Q: What does HSE give for AgGaTe2 [Pmc21]?
A: The atomic volume is 31.1 Å^3/atom.
In the lab, AgGaTe2 (I-42d) shows a volume of 29.51 Å³/atom (diffraction).

Task: estimate the r2SCAN+rVV10 result for K3Na2Hg3 [P63/mcm].
Answer: ρ 4.63 g/cm^3, energy above the lowest-energy combination of other phases 24 meV per atom, atomisation energy per atom 1.07 eV atom⁻¹ and density of states at the Fermi energy 0.41 per eV per atom

Q: What does r2SCAN+rVV10 give for BaAl2Te4 [I422]?
A: The ρ is 4.74 g/cm^3, the energy above the lowest-energy combination of other phases is 9 meV per atom and the atomisation energy per atom is 3.87 eV atom⁻¹.

Q: What does phonons at Γ and the response to a field (r2SCAN+rVV10) give for LiI [P4/nmm] (temperature: 300, bands: hse06, carriers: holes, doping: 19)?
A: The relative permittivity ε_r (static, AMSET input) is 5.2 and the polar phonon effective energy ħω_eff is 41 meV.

Task: estimate the r²SCAN result for V3GeN [Cmcm].
Answer: degree of current spin polarization (negative when minority-spin dominated) 0.0 %, min. plasma freq. over all directions 3.34 eV, largest principal plasma frequency 3.65 eV, resistivity–mean free path product 12.1 10⁻¹⁶ Ω m², best-axis ρλ product 11.2 10⁻¹⁶ Ω m² and ρλ along the worst axis 13.2 10⁻¹⁶ Ω m²

Task: estimate the r2SCAN+rVV10 result for Tl2LaI5 [P21/m].
Answer: calculated min. direct gap 1.28 eV

Q: What does r²SCAN give for BaSeO4 [I41/a]?
A: The heat of formation is -1.85 eV atom⁻¹.
Experimentally, BaSeO4 (Pnma) has a formation enthalpy of -1150 kJ/mol.

Q: What does DD-r2SCANH with spin-orbit coupling give for LaBiO2Cl2 [P4mm]?
A: The minimum direct energy gap less the fundamental gap with the dielectric-dependent hybrid DD-r²SCANH is 0.33 eV.

Q: What does r²SCAN give for Rb2W4O13 [P1]?
A: The hydrostatic charge constant (d_h) is 2.4 pC/N, the maximum shear piezoelectric coefficient is 8.3 pC/N and the max. thickness-shear k² is 1.1 %.

Q: What does DD-RSH-CAM with spin-orbit coupling give for zinc blende BePo?
A: The calculated DD-RSH-CAM minimum direct gap minus fundamental gap is 0.34 eV.

Q: What does G0W0 from r2SCAN give for Na2TiSe2S [Imm2]?
A: The calculated direct–fundamental quasiparticle gap difference (G₀W₀, electron–hole interaction neglected) is 0.10 eV.

Q: What does r2SCAN+rVV10 give for Cs3Cd2I2Br5 [I4/mmm]?
A: The ρ is 4.72 g/cm^3, the energy above the lowest-energy combination of other phases is 3 meV per atom and the atomisation energy per atom is 2.78 eV atom⁻¹.

Q: What does r²SCAN give for ZrRu3C [Pm-3m]?
A: The magnetic moment is 0.00 μB/atom.

Q: What does DD-RSH-CAM with spin-orbit coupling give for TlF-I [P4/nmm]?
A: The calculated DD-RSH-CAM minimum direct gap minus fundamental gap is 0.12 eV.

Task: estimate the r²SCAN result for Na3MoN3 [Cc].
Answer: ρ 3.26 g/cm^3, energy above the lowest-energy combination of other phases -57 meV per atom and atomisation energy per atom 3.86 eV atom⁻¹

Q: What does HSE give for rhombohedral BiI3?
A: The calculated E_g is 3.11 eV.
As measured, it has a band gap of 1.73 eV (hexagonal, 298 K).

Q: What does r2SCAN+rVV10 give for NaMnP [P4/nmm]?
A: The electron DOS mass is 3.12 m_e, the minimum directional electron effective mass is 1.38 m_e, the largest principal value of the conduction-band effective mass tensor is 1.92 m_e, the energy separation to the next conduction band at the CBM is 0.00 eV, the density of states effective mass of holes m_dh is 2.81 m_e and the effective hole mass m_h* along the direction of smallest mass is 0.52 m_e.

Q: What does optB86b-vdW give for LiGeI3 [R-3]?
A: The magnetic moment is 0.00 μB/atom.

Task: estimate the a learned potential, harmonic, on a structure that the potential relaxed and DFT didn't result for SrCaIBr3 [P21].
Answer: frequency of the softest zone-centre optic mode with a machine-learning interatomic potential (negative when imaginary) 31 cm^-1, maximum phonon frequency at Γ from a machine-learned interatomic potential (no NAC) 196 cm^-1, minimum phonon frequency over cell-doubling q-points with a machine-learned interatomic potential (negative values denote imaginary frequencies) 26 cm^-1, largest imaginary phonon frequency from a machine-learning potential (given as negative, 0 if none) 0 cm^-1, maximum phonon frequency (machine-learning potential) 234 cm^-1 and mean phonon frequency ⟨ω⟩ (MLIP) 104 cm^-1

Q: What does r2SCAN, from the optical spectrum give for CaLuC4 [C2/m]?
A: The ħω_p (Drude) is 4.41 eV.

Q: What does r²SCAN give for YHg3 [P63/mmc]?
A: The electrical resistivity at 300 K is 26.7 μΩ·cm.

Task: estimate the HSE result for Na2Ti2Si2O9 [Pbcn] (remark: without LO-TO splitting).
Answer: highest optical phonon frequency at Γ 1140 cm^-1

Task: estimate the G0W0 from r2SCAN result for Na7LiO4 [R3m].
Answer: calculated direct bandgap E_g,dir (G0W0 with SOC) 4.66 eV and calculated offset of the smallest direct gap above the band gap in G0W0 with SOC 0.00 eV

Q: What does r2SCAN+rVV10 give for YSc2Se3Cl3 [P-1]?
A: The effective mass of electrons is 1.79 m_e.

Task: estimate the r2SCAN+D4 result for As8O13 [Pmn21].
Answer: ρ 4.01 g/cm^3 and energy above the lowest-energy combination of other phases 22 meV per atom

Q: What does r2SCAN+rVV10 give for Cs2NiAs2 [Cmcm]?
A: The calculated E_g is 0.00 eV.

Q: What does GGA-PBE give for TiMoB2 [Amm2]?
A: The ρ is 6.65 g/cm^3, the energy above the lowest-energy combination of other phases is -22 meV per atom, the atomisation energy per atom is 6.84 eV atom⁻¹ and the density of states at the Fermi energy is 0.19 per eV per atom.

Q: What does r²SCAN give for MgRh6B4 [P-6m2]?
A: The atomic volume is 11.2 Å^3/atom.

Q: What does r2SCAN+rVV10 give for LuSCl [Pbcn] (temperature: 300)?
A: The lattice thermal conductivity along the most conductive direction at 300 K (dispersion-corrected r2SCAN) is 6.9 W/mK, the direction-averaged phonon thermal conductivity of the isotopically pure crystal at 300 K from the Boltzmann transport equation with r2SCAN is 4.82 W/mK, the Γ_4ph/Γ_total of heat-carrying phonons at 300 K (r2SCAN, BTE) is 14 % and the phonon mean-free-path at a normalised accumulated thermal conductivity of 0.5 at 300 K (Peierls–Boltzmann equation, r²SCAN) is 56.2 nm.

Task: estimate the r2SCAN+D4 result for Se2Br2 [P21/c].
Answer: heat of formation -0.09 eV atom⁻¹

Task: estimate the r²SCAN result for CsH2F3 [Imm2].
Answer: calculated min. direct gap 7.61 eV

Task: estimate the r²SCAN result for NaAlSiS4 [I-4].
Answer: calculated E_g 4.45 eV